Calculated properties

GGA-PBE gives an atomically thin sheet of ZrTe₂ (uniaxial strain ε_xx = +0.5%, x ∥ shortest lattice vector) a density of states within about 0.2 eV of the Fermi energy of 0.295 states/eV per atom, an energy relative to the unstrained structure of 0.028 meV per atom and a 2D uniaxial stress σ (positive in tension) of 0.159 N/m.

PBEsol+D3(BJ) gives an atomically thin sheet of Al₂SeS (remark: doubtful) a harmonic mean of the directional hole effective masses of 2.786 m_0.

LDA gives rhombohedral PbInSe (R3̄m) (remark: doubtful: it relaxed to a cell whose proportions differ from the given one's by over 8%) a V/N of 31 Å^3/atom.

PET-OMAD-S (machine-learned potential) gives tetragonal MgRu (P4/mmm) a V/N of 15 Å^3/atom.

GLLB-SC gives monoclinic TiSi₃O₈ (C2/m) a harmonic mean of the directional hole effective masses of 1.752 m_0.

GGA-PBEsol predicts that tetragonal Pt₃Zr₂Ba₂O₈ (I4/mmm) (cell parameters taken from Ba₂Zr₂Ni₃O₈) has a density of states within about 0.4 eV of the Fermi energy of 0.417 states/eV per atom.

GGA-PBEsol gives Mn5Si3-type Y₅Si₃ (-1% [0001] uniaxial strain) a V/N of 24 Å^3/atom.

GGA-PBEsol gives GaAlPAs (R3m) (-0.5% biaxial strain in the (11-20) plane) a lattice parameter a of 3.921 Å, a c of 19.18 Å, a crystallographic density D_x of 3.935 g/cc, a mean nearest-neighbor separation of 2.378 Å, a minimum distance from Ga to its nearest neighbors of 2.355 Å and a longest center-to-vertex distance in the Ga coordination polyhedron of 2.425 Å.

PET-OMat-S (machine-learned potential) gives CdPbTe2 (R3m) a softest optical mode frequency at q = 0 (negative if unstable) of 17.20 cm⁻¹.

GGA-PBEsol gives hexagonal Mo₂NbN₃ (P6̄m2) ((101̄0) biaxial strain, ε = +0.5%) a density of states within about 0.4 eV of the Fermi energy of 0.428 states/eV per atom, an energy relative to the unstrained structure of 1.009 meV per atom and an avg. in-plane stress (+ = tension) of 3.506 GPa.

TPSS predicts that beta-Si₃N₄ (P6₃/m) (P = 8 GPa) has a calculated E_g (direct) of 4.815 eV. Experiment gives Si3N4 (cubic spinel, Fd-3m) at ambient pressure a band gap of 4.8 eV (powder, soft X-ray absorption and emission spectroscopy).

BLYP predicts that CsCl-type LiAu has a K_0 of 45 GPa.

LDA gives tetragonal HfSiGe₂ (P4̄m2) (remark: doubtful: it includes the strain energy of another functional's geometry) a ΔH_f of 0.4 eV per atom.

r²SCAN gives CoNiIn2 (P4/mmm) a ΔH_f of 0.0 eV per atom.

r²SCAN+D3(BJ)-ATM gives thorianite (ThO₂) ((001) biaxial strain, ε = +2%) (remark: doubtful) an electron effective mass of 1.50 m_0.

GFN1-xTB (tight binding) gives monoclinic GeSi₅N₈ (Pm) ((001) biaxial strain, ε = +3%) a V/N of 12 Å^3/atom.